Calculated properties

tetragonal Pd2Ni2Ba2Sb3 in I-4m2 by PET-OMat-S (machine-learned potential) (remark: without LO-TO splitting) -> highest optical phonon frequency at Γ 201 1/cm
CrRu5Si4 in P4/mmm by PET-OMat-S (machine-learned potential) (remark: not the ground state; without LO-TO splitting) -> highest optical phonon frequency at Γ 466 1/cm
cubic CdPd7 in Fm-3m by HSE06 (remark: without LO-TO splitting) -> highest optical phonon frequency at Γ 215 1/cm
cubic Fe4TiMg in F-43m by r2SCAN+rVV10 (remark: doubtful; without LO-TO splitting) -> highest optical phonon frequency at Γ 335 1/cm
C2H6N10O2 in P-1, at 4 GPa by HSE06+D3(BJ) (remark: without LO-TO splitting) -> highest optical phonon frequency at Γ 3152 1/cm
Cd4Sn3S2Te5 in Cm by MACE-MPA-0 (machine-learned potential) (remark: without LO-TO splitting) -> highest optical phonon frequency at Γ 251 1/cm
hexagonal HgCaGe in P6_3/mmc by PBEsol (remark: without LO-TO splitting) -> highest optical phonon frequency at Γ 222 1/cm
tetragonal ordered Ba0.5Sr0.5TiO3 in P4mm, -0.8% biaxial strain in the (001) plane by PBEsol (remark: without LO-TO splitting) -> highest optical phonon frequency at Γ 755 1/cm
trigonal CdLaCsCl6 in P312 by MACE-MPA-0 (machine-learned potential) (remark: without LO-TO splitting) -> highest optical phonon frequency at Γ 229 1/cm
MgCdZnHgS4 in Pmm2 by PBEsol+D3(BJ) (remark: without LO-TO splitting) -> highest optical phonon frequency at Γ 385 1/cm
La2CuAu3Sn4 in P-4m2 by MACE-MPA-0 (machine-learned potential) (remark: without LO-TO splitting) -> highest optical phonon frequency at Γ 178 1/cm
monoclinic Ni8RuFe3 in C2/m by MACE-MPA-0 (machine-learned potential) (remark: without LO-TO splitting) -> highest optical phonon frequency at Γ 271 1/cm
tetragonal RuNb2 in I4/mmm by PET-OMAD-S (machine-learned potential) (remark: without LO-TO splitting) -> highest optical phonon frequency at Γ 242 1/cm
tetragonal CO2 in P4_2/mnm, at 6 GPa by rVV10 (remark: without LO-TO splitting) -> highest optical phonon frequency at Γ 2290 1/cm; vs experiment: CO2 (alpha-CO2 (cubic), Pa-3): highest zone-centre phonon = 2344 cm⁻¹ (film, 65 K, infrared transmission spectroscopy)
orthorhombic Hf2ZrS in Cmcm by PET-OMat-S (machine-learned potential) (remark: without LO-TO splitting) -> highest optical phonon frequency at Γ 290 1/cm
cubic CoCa8 in Fm-3m by PBEsol (remark: without LO-TO splitting) -> highest optical phonon frequency at Γ 199 1/cm
Fe5Ga2Si in I4/mmm by SevenNet-0 (machine-learned potential) (remark: without LO-TO splitting) -> highest optical phonon frequency at Γ 329 1/cm
Hf2FeSi in Pmmn by MACE-MPA-0 (machine-learned potential) (remark: without LO-TO splitting) -> highest optical phonon frequency at Γ 352 1/cm
monoclinic Bi2ZnO4 in C2/m by MACE-MPA-0 (machine-learned potential) (remark: without LO-TO splitting) -> highest optical phonon frequency at Γ 649 1/cm
trigonal ordered MoSSe0.5Te0.5 in P3m1, -3% biaxial strain in the (0001) plane by r2SCAN+D3(BJ) (remark: without LO-TO splitting) -> highest optical phonon frequency at Γ 448 1/cm
Co8TiMn3Ga4 in Pm-3m by PBEsol (remark: without LO-TO splitting) -> highest optical phonon frequency at Γ 309 1/cm
Nb3ZrSi2Sn2 in P-6m2 by PET-OMat-S (machine-learned potential) (remark: without LO-TO splitting) -> highest optical phonon frequency at Γ 418 1/cm
orthorhombic GaCo2Mg2 in Immm by PET-OMat-S (machine-learned potential) (remark: without LO-TO splitting) -> highest optical phonon frequency at Γ 292 1/cm
monoclinic HgK2SiSSe3 in Cm by MACE-MPA-0 (machine-learned potential) (remark: without LO-TO splitting) -> highest optical phonon frequency at Γ 501 1/cm
AgAuZnSiSe4 in I-4 by PET-MAD-S 1.6 (machine-learned potential) (remark: without LO-TO splitting) -> highest optical phonon frequency at Γ 398 1/cm
orthorhombic SnCdPb2S4 in Cmmm by PBEsol (remark: without LO-TO splitting) -> highest optical phonon frequency at Γ 260 1/cm
rhombohedral Sr2NCl in R-3m, on the lattice of Ca2NCl by r²SCAN (remark: without LO-TO splitting) -> highest optical phonon frequency at Γ 474 1/cm
tetragonal Al2PdNi5 in I4/mmm by EAM (force field) (remark: without LO-TO splitting) -> highest optical phonon frequency at Γ 334 1/cm
ScSbSe3, two-dimensional (2D) nanosheet, +0.8% biaxial strain in its plane by PET-OMAD-S (machine-learned potential) (remark: without LO-TO splitting) -> highest optical phonon frequency at Γ 267 1/cm
rhombohedral Li2HCl in R-3m, +2% biaxial strain in the (0001) plane by WC (remark: without LO-TO splitting) -> highest optical phonon frequency at Γ 734 1/cm
SrGeS2 in P4/mmm by GAM (remark: without LO-TO splitting) -> highest optical phonon frequency at Γ 249 1/cm
orthorhombic ordered Mo0.5W0.5CuRh in Imm2 by PBEsol (remark: without LO-TO splitting) -> highest optical phonon frequency at Γ 409 1/cm